Task: estimate the vdW-DF result for the Co-Cu-Al compound Co₃CuAl [P2/m, monoclinic].
Answer: net magnetization 0.7 μB per atom

Q: What does LDA give for the Hf_Cd defect in ilmenite cadmium metastannate [R3̄, rhombohedral] (1 of 8 replaced)?
A: The calculated widest band gap in the vicinity of the Fermi level is 0.970 eV and the calculated energy gap between occupied and unoccupied states is 0.000 eV.
Experiment gives undoped CdSnO3 (ilmenite, R-3) a band gap of 3.07 eV.

Q: What does r2SCAN+D4 give for the Cu_Zn defect in zinc gallium aluminum sulfide (ZnGaAlS₄) [I4̄, tetragonal] (1 of 5 replaced)?
A: The net spin magnetization integrated over the cell is 1 μ_B and the largest atomic spin magnetic moment is 0.402 μ_B.

Q: What does r2SCAN give for the Ce-Cu-In compound Ce₂Cu₂In [P4/mbm, tetragonal]?
A: The D_calc is 7.883 g cm⁻³, the mean NN distance is 2.802 Å, the unit cell dimension a is 7.657 Å, the c is 3.752 Å and the average distance between Cu and its 9 nearest neighbours is 2.930 Å.
As measured, it has a = 7.737, c = 3.924 Å (polycrystal, X-ray powder diffraction).

Q: What does HSEsol give for Co2Pd2Ni [I4mm]?
A: The calculated E_gap is 0.0 eV.

Q: What does PBEsol give for the Cu_Zn defect in strontium zinc phosphide (SrZn₂P₂) [I4/mmm, tetragonal] (1 of 10 replaced)?
A: The substitution energy is 0.3 eV.

Task: estimate the r2SCAN result for a (001)-oriented film of Ti-Mo-Al compound TiMoAl₄ (~12 Å slab cut parallel to {001} of the tetragonal parent structure, with Nb occupying the outermost Ti sites).
Answer: DOS within ~0.2 eV of EF 0.631 states/eV per atom

Task: estimate the MACE-MPA-0+D3(BJ) (machine-learned potential) result for the (11-20) surface of KVSe2 [P63/mmc] (3.5 Å film) (remark: doubtful: the cells may differ in a second way, such as a distortion that only some of them made, so their differences needn't come from the stated change).
Answer: specific surface energy 0.6 J/m2

Task: estimate the r2SCAN+D3(BJ) result for ordered Al₀.₁₂₅In₀.₈₇₅Se [Cm, monoclinic].
Answer: reciprocal of the direction-averaged inverse hole effective mass 0.270 mₑ and ΔH_mix relative to InSe (P63/mmc) and AlSe (P63/mmc) 2.876 meV/atom

Task: estimate the PBEsol result for scandium zirconium nitride (Sc₄ZrN₄) [I4/m, tetragonal].
Answer: min. optical phonon freq. at Γ (imag. as negative) 196.2 cm-1

Task: estimate the r2SCAN+rVV10 result for the (001) surface of orthorhombic yttrium nickelate (5.1 Å thick layer).
Answer: valence band maximum below the vacuum level 6.1 eV

Task: estimate the HSE06 result for the neutral V_Br defect (site 2 of 4) in a sheet of triniobium octabromide (Nb₃Br₈) (33-site supercell).
Answer: DOS within ~0.4 eV of EF 0.266 states/eV per atom